First-principles data

Within HSE06@PBE, ordered Cd0.25Zn0.75Se (P-43m, No. 215) (+0.8% biaxial strain parallel to (001)) is found to have a computed smallest direct gap of 1.963 eV. When Cd0.25Zn0.75Se (alloy, F-43m) is measured, the band gap is 2.46 eV (film, 15 K, photoluminescence).
TaWS2Se2 (P-6m2, No. 187) (-1.5% biaxial strain parallel to (0001)) was studied in optB88-vdW, where its volume equals 20.1 Å³ per atom.
Within r2SCAN+rVV10, SnMoS4 (P-6m2) is found to have a volume of 20.2 Å³ per atom.
Within PBEsol+D3(BJ)-ATM, CaMg2Bi2 (P-3m1, No. 164) is found to have a hole mass (harmonic mean over directions) of 0.115 m_e, a shear modulus (Hill average) of 26.16 GPa, a Young's modulus (Hill average) of 65.03 GPa, an elastic constant C11 of 78.89 GPa and an elastic constant C12 of 29.30 GPa. As measured, it has a hole mass of 0.46 m_e (single crystal, density-of-states mass from room-temperature Seebeck and Hall data).
AlW3 (Fm-3m, No. 225) was studied in DFT-PBEsol, where its density equals 15.63 g/cm³, its mean distance to the nearest neighbour equals 2.713 Å, its lattice constant a equals 6.265 Å and its mean distance from the Al site to its 8 nearest neighbours equals 2.713 Å.
Within DFT-PBEsol, ordered Ge0.4Si0.6 (C2/m, No. 12) (+2% biaxial strain parallel to (001), zero out-of-plane strain) is found to have a mean electron mass of 0.25 electron masses.
Within DFT-PBEsol, ordered Ge0.75Si0.25O2 (C2/m, No. 12) is found to have a mean electron mass of 0.29 electron masses.
TiSiC2 (P63mc) was studied in DFT (LDA), where its hole mass (harmonic mean over directions) equals 0.616 m_e.
Within GFN1-xTB (tight binding), ordered In0.5Ga0.25Al0.25P (I-4, No. 82) (-1% biaxial strain parallel to (100)) is found to have an energy relative to the unstrained cell of 1.442 meV/atom and a mean in-plane stress, positive in tension of -0.974 GPa.
ordered Al0.25In0.75P0.25As0.75 (Pm, No. 6) (6 GPa) was studied in GW (G0W0 from PBEsol), where its computed band gap equals 1.16 eV.
Within DFT (r2SCAN), ordered Sc0.8In0.2N (Immm, No. 71) (+2.4% [001] uniaxial strain) is found to have a computed band gap of 0.91 eV.
Ag6MnO4 (P42/nmc, No. 137) was studied in DFT (r2SCAN), where its net moment equals 0.00 μB per atom.
Within DFT-PBEsol, D022 TaNi3 (I4/mmm, No. 139) is found to have a density of 12.46 g/cm³, a mean distance to the nearest neighbour of 2.537 Å, a lattice constant a of 3.588 Å, a lattice constant c of 7.394 Å and a mean distance from the Ni site to its 12 nearest neighbours of 2.563 Å. When it is measured, a = 3.627, c = 7.455 Å (diffraction).
Within DFT (r2SCAN), B2 LuAu (+1% biaxial strain parallel to (001)) is found to have a volume of 21.7 Å³ per atom. In experiments on unstrained LuAu (Pm-3m), the volume is 21.35 Å³/atom (diffraction).
Within DFT (r2SCAN), Pb2CoZnS4 (P4/mmm, No. 123) is found to have a density of states within about 0.2 eV of the Fermi level of 0.393 states/eV per atom, a spin polarisation near the Fermi level of -74.23 % and a largest spin moment on one atom of 1.745 μB.
SrCdVO4 (I4mm, No. 107) was studied in DFT (r2SCAN), where its density of states within about 0.2 eV of the Fermi level equals 0.272 states/eV per atom, its spin polarisation near the Fermi level equals 98.83 % and its largest spin moment on one atom equals 0.796 μB.